Computed values

When the point defect Cl$_\text{Se}$ (site 1 of 3) in Ga$_8$Se$_3$S$_5$ (space group P1) (1 in 6) is calculated with rVV10 (remark: doubtful: this method may have relaxed the cell to another structure than the given one), the net spin moment of the cell is 0.333 μB and the largest spin moment on one atom is 0.030 μB. We ran r²SCAN on the (100) surface of BaRuZnP (space group P4/nmm) (4.0 Å film) and found that its surface energy is 1.03 J/m². When the (311) surface of Fe3Ge (space group Pm-3m) (5.4 Å film) is calculated with HSE, the density of states within about 0.2 eV of the Fermi level is 0.308 states/eV per atom, the spin polarisation near the Fermi level is -5.39 % and the largest spin moment on one atom is 3.089 μB. When In2S3 (space group R-3c) is calculated with HSE, the lattice constant a is 6.587 Å and the lattice constant c is 17.66 Å. When it is measured, a = 6.561, c = 17.57 Å (diffraction). We ran r2SCAN+D4+SOC on Se substituting for Br in ThBrCl (space group P21/m) (1 in 8) and found that its density of states within about 0.4 eV of the Fermi level is 0.434 states/eV per atom. We ran r²SCAN on the point defect Cl$_\text{Te}$ (3-fold site) in a sheet of As$_2$Te$_3$ (16.7% Cl) (remark: doubtful: the moment doesn't fit the electron count, so bands are partly filled on this k-mesh) and found that its net spin moment of the cell is 0.667 μB and its largest spin moment on one atom is 0.188 μB. We ran r²SCAN on a (1 1 0)-oriented surface of Y$_3$Co$_2$Zn (space group P4/mmm) (4.7 Å film) and found that its net moment is 0.26 μB per atom. We ran HSE on the point defect v$_\text{Ba}$[0] in Ba$_2$LaFeO$_6$ (space group Fm$\bar{3}$m) (30-atom cell, from the pure elements) (remark: not the ground state; doubtful: it includes the strain energy of another functional's geometry) and found that its defect formation energy is 9.43 eV. When the point defect v$_\text{Hf}$[0] (14-fold site) in Hf$_5$Zn$_3$ (space group P4/mmm) (32-atom cell, Hf-rich) is calculated with r2SCAN+SOC (remark: doubtful: it includes the strain energy of another functional's geometry), the defect formation energy is 2.00 eV. We ran PET-OMat-S (machine-learned potential) on the point defect Ir$_\text{Si}$ in orthorhombic SiS$_2$ (1 in 16) (remark: doubtful: it includes the strain energy of another functional's geometry) and found that its substitution energy is 3.25 eV. When BaTiO$_3$ (space group Amm2) is calculated with revPBE0, the calculated widest gap near the Fermi level is 4.526 eV and the calculated gap between filled and empty levels is 4.526 eV. In the lab, BaTiO3 (P4mm) shows a band gap of 3.3 eV (n-type). When Pb$_4$SSe$_3$ (space group Pmm2) is calculated with SCAN+rVV10 (remark: doubtful: it includes the strain energy of another functional's geometry), the energy of formation is -0.57 eV per atom.